B19 WIr in Pmma was studied in DFT (PBEsol), where its average volume per atom equals 14.7 Å³/atom. Measurements on WIr (Pmma) find a volume of 14.78 Å³/atom (diffraction). Cu₄AgCo in C2/m, No. 12 (2 + 2 superlattice) was studied in EAM (force field), where its average volume per atom equals 12.9 Å³/atom. Within DFT (r2SCAN), Al₃OsHf₂ in P6₃/mmc, No. 194 is found to have an average volume per atom of 16.7 Å³/atom. Within EAM (force field), W8CoNi in P4/m (1 + 1 superlattice) is found to have an average volume per atom of 15.3 Å³/atom. Within HISS, CoVSiGe in Pmm2, No. 25 (1 + 1 superlattice) is found to have an average volume per atom of 12.5 Å³/atom. Within SevenNet-l3i5 (machine-learned potential), GaRuSc in Imma, No. 74 is found to have an average volume per atom of 16.8 Å³/atom. CoRhWMo in Pmmm, No. 47 (1 + 1 superlattice) was studied in r2SCAN+rVV10, where its average volume per atom equals 13.6 Å³/atom. Within DFT (PBEsol), CoRhW₂ in P4/mmm, No. 123 is found to have an average volume per atom of 13.6 Å³/atom. Within DFT (PBEsol), Co₂NiFeZr₈ in P422, No. 89 (1 + 1 superlattice) is found to have an average volume per atom of 17.7 Å³/atom. Within DFT (r2SCAN), Ga₄Pt₄YLa in P4/nmm, No. 129 (2 + 2 superlattice) is found to have an average volume per atom of 18.8 Å³/atom. Within DFT (r2SCAN), GaHg₃Ba₄ in Pmm2, No. 25 is found to have an average volume per atom of 37.3 Å³/atom. Within HISS, In₂BrCl in Pmmm, No. 47 (3 + 3 superlattice) is found to have an average volume per atom of 35.0 Å³/atom. Within r2SCAN+rVV10, Cr2C in I4/mcm is found to have an average volume per atom of 8.8 Å³/atom. ZrHfPb₂O₆ in Amm2, No. 38 (2 + 2 superlattice) was studied in DFT (PBEsol), where its average volume per atom equals 14.3 Å³/atom. Sc4AuCuAgCd in R3m (1 + 1 superlattice) was studied in DFT (PBEsol), where its average volume per atom equals 19.0 Å³/atom. Within DFT (r2SCAN), AlInNAs in P3m1, No. 156 is found to have an average volume per atom of 18.8 Å³/atom.